Simulation summary

When dimanganese trioxide (Mn<sub>2</sub>O<sub>3</sub>) in No. 204 (double counting: following, kelvin: 600) is calculated with PBEsol+DMFT at 600 K, paramagnetic, the paramagnet's gap by DMFT is 0.0 eV, the paramagnet's largest lasting local moment along one axis by DMFT is 4.9 μB and the largest instantaneous local moment along one axis by DMFT is 4.92 μB. Experiment gives Mn2O3 (ζ, perovskite, P-1) a band gap of 0.45 eV (direct).
When Pd<sub>6</sub>As<sub>2</sub>Se<sub>11</sub> in No. 1 is calculated with r2SCAN meta-GGA, the formation energy is -0.3 eV per atom.
We ran r2SCAN meta-GGA on Ru<sub>2</sub>Ir<sub>3</sub>Be<sub>4</sub>Si in No. 166 and found that its net magnetic moment is 0.0 μB per atom.
When Fe<sub>3</sub>GeN in No. 140 is calculated with r2SCAN meta-GGA, the formation energy is 0.0 eV per atom.
We ran optB86b-vdW on RbReO4 in I41/a and found that its density is 4.98 g/cm³ and its energy above competing phases is -196 meV/atom. When it is measured, the density is 4.99 g/cm³ (H0_4).
When Sr<sub>2</sub>CoSbO<sub>6</sub> in No. 148 (no spin) is calculated with r2SCAN meta-GGA, the volume is 12 Å³ per atom.
We ran DFT (PBE) on body-centered cubic silver(I) phosphate and found that its volume is 14 Å³ per atom. Measurements on it find a volume of 13.68 Å³/atom (diffraction).
We ran DFT (PBE) on Li<sub>2</sub>SrSi<sub>2</sub> in No. 139 and found that its volume is 21 Å³ per atom.